Simulation summary

| Crystal | Symmetry | Case | Method | Result | expt. |
|---|---|---|---|---|---|
| cubic Os1 Tc1 Zr2 | Fm3̄m, cubic | - | r2SCAN | magnetization M 0.00 μ_B/atom | - |
| cubic Ho1 In6 Na1 | Fm3̄m, cubic | - | a learned potential, at 300 K with vibrations, on a structure that the potential relaxed and DFT didn't | volume at 300 K from a machine-learned potential including vibrational effects 24.42 Å³/atom | - |
| YSiH | I41/amd | - | r2SCAN | resistivity ρ at 300 K 44.2 μΩ·cm | - |
| rhombohedral Cl1 H1 Zr1 | R3̄m, rhombohedral | - | r²SCAN, from the optical spectrum | Drude plasma frequency 3.37 eV | - |
| YCuS2 | P21/c | - | r²SCAN+rVV10 | static ε_r 17.4 | - |
| trigonal Be1 Co1 Ni2 Si2 | P3̄m1, trigonal | - | r2SCAN | magnetization M 0.00 μ_B/atom | - |
| tetragonal Al4 C1 O4 | I4̄, tetragonal | - | HSE06 | calculated E_gap 4.53 eV | - |
| NaMgCl3 | R3c | - | r²SCAN+rVV10 | static ε_r 6.7 | - |
| chalcopyrite NaPN2 | I-42d | - | evGW0 | calculated E_gap 7.33 eV | - |
| hexagonal Mo1 S1 Se1 | P6̄m2, hexagonal | temperature: 300, bands: hse06, carriers: holes, doping: 19 | derived from HSE06+D3 and from r²SCAN's bands fitted to HSE06's (with spin-orbit coupling) | calculated E_gap with SO coupling 1.06 eV | Mo1 S1 Se1 (P3m1): optical gap 1.68 eV (film, 1 layer, photoluminescence) |
| Be2B3P7O24 | P-4 | - | r²SCAN+rVV10 | heat of formation -2.49 eV per atom | - |
| LaMgSiB3 | P4/mmm | - | r2SCAN | resistivity ρ at 300 K 13.6 μΩ·cm | - |
| YbCu5 | P6/mmm | - | r2SCAN | ρ_ph(300 K) along the best-conducting direction (r2SCAN) 4.76 μΩ·cm; maximum-to-minimum directional resistivity ratio from the r²SCAN functional 2.04; phonon-limited resistivity at 77 K from the Ziman formula (r2SCAN) 1.28 μΩ·cm; phonon-limited temperature coefficient of resistivity α (r2SCAN, 300 K) 0.355 % per K | - |
| monoclinic Nb2 O1 Rb2 Se5 | P2₁, monoclinic | - | r2SCAN | high-frequency dielectric constant ε_∞ (r2SCAN) 5.73 | - |
| trigonal Ba2 H3 I1 O6 | P31m, trigonal | - | r²SCAN+rVV10 | crystallographic density D_x 5.10 g/cm^3; energy relative to competing phases 62 meV/atom; cohesive energy (E_coh) 4.19 eV per atom | - |
| orthorhombic O10 Pb2 Ta3 Tl1 | Pmm2, orthorhombic | - | DD-r²SCANH with spin-orbit coupling | minimum direct energy gap less the fundamental gap with the dielectric-dependent hybrid DD-r²SCANH 0.63 eV | - |